{"formula": "YAgSe2", "sg": "C2/m", "xc": "DFT-r2SCAN", "static dielectric constant ε0": 13.5}
{"formula": "K3H2F", "sg": "Immm", "case": "at 1.5 GPa", "xc": "r²SCAN+D3(BJ)", "frequency of the lowest Γ-point optical mode (negative values denote imaginary frequencies) [cm⁻¹]": 106.2, "average electronic part of the relative permittivity": 2.400, "directionally averaged long-wavelength refractive index": 1.549}
{"formula": "Ti2Al3", "sg": "C2/m", "xc": "SevenNet-l3i5 (machine-learned potential)", "remark": "doubtful: it relaxed to a cell whose proportions differ from the given one's by over 8%", "K0 [GPa]": 110}
{"formula": "InAlP2", "sg": "P-4m2", "case": "+1% biaxial strain in the (001) plane", "xc": "evGW0@PBEsol", "calculated energy gap [eV]": 2.29, "measured": "In0.5Al0.5P (zincblende random alloy, F-43m): smallest direct gap 2.6 eV (film, low-temperature optical absorption)"}
{"formula": "Ga3BP4", "sg": "R3m", "case": "at 10 GPa", "xc": "DFT-HSE06", "calculated direct gap Eg,dir [eV]": 1.757}
{"formula": "La2AuAl7", "sg": "P4mm", "xc": "PET-OMAD-S (machine-learned potential)", "remark": "without LO-TO splitting", "maximum zone-center phonon frequency (no LO-TO splitting) [cm⁻¹]": 383}
{"formula": "Mn4Zn3GaGe4", "sg": "Amm2", "xc": "DFT-PBEsol", "K0 [GPa]": 124}
{"formula": "ScGaAl2N4", "sg": "P-42m", "case": "-4.5% uniaxial strain along [001], other dimensions held", "xc": "MACE-MPA-0 (machine-learned potential)", "total energy per atom referenced to zero strain [meV/atom]": 19.23, "uniaxial stress (tension positive) [GPa]": -11.32}